{"formula": "Sr2CrTcO6", "sg": "R-3, rhombohedral", "xc": "r2SCAN+U", "volume [Å³/atom]": 11.8}
{"formula": "CaVO3F", "sg": "P-62c, hexagonal", "xc": "r²SCAN", "volume [Å³/atom]": 12.8}
{"formula": "Cs2V2Te2S", "sg": "Cmmm, orthorhombic", "xc": "r2SCAN+rVV10", "volume [Å³/atom]": 30.8}
{"formula": "V6MnSn", "sg": "Pm-3, cubic", "xc": "r²SCAN", "volume [Å³/atom]": 14.1}
{"formula": "Cs3MgInSn3", "sg": "P212121, orthorhombic", "xc": "r²SCAN", "volume [Å³/atom]": 46.6}
{"formula": "La3Th9Sb13Te3", "sg": "R3, rhombohedral", "xc": "r2SCAN+rVV10", "volume [Å³/atom]": 30.5}
{"formula": "NiBTe3", "sg": "R-3, rhombohedral", "xc": "r2SCAN+rVV10", "volume [Å³/atom]": 21.7}
{"formula": "YMnBO5", "sg": "C2/c, monoclinic", "xc": "r2SCAN+U", "volume [Å³/atom]": 9.7}
{"formula": "NaFeO2", "sg": "Fdd2, orthorhombic", "xc": "HSE06", "volume [Å³/atom]": 14.6, "measured": "NaFeO2 (Pna21): volume = 13.60 Å³/atom (diffraction)"}
{"formula": "SrSnNbN3", "sg": "P21/m", "xc": "r²SCAN", "volume [Å³/atom]": 17.4}
{"formula": "Y7B3", "sg": "P63mc, hexagonal", "xc": "r²SCAN", "volume [Å³/atom]": 23.6}
{"formula": "Sc2IrO5", "sg": "C2/c, monoclinic", "xc": "r²SCAN", "volume [Å³/atom]": 11.7}
{"formula": "PdIn2Se4", "sg": "I4/mmm, tetragonal", "xc": "r2SCAN+rVV10", "volume [Å³/atom]": 23.5}
{"formula": "SrBiCl5", "sg": "Pca21, orthorhombic", "case": "no spin", "xc": "r2SCAN+rVV10", "volume [Å³/atom]": 25.1}
{"formula": "Pu5AgHg2", "sg": "I4/mcm", "xc": "r²SCAN", "volume [Å³/atom]": 27.0}
{"formula": "BaHfSnTe5", "sg": "P-1", "xc": "r²SCAN", "volume [Å³/atom]": 36.6}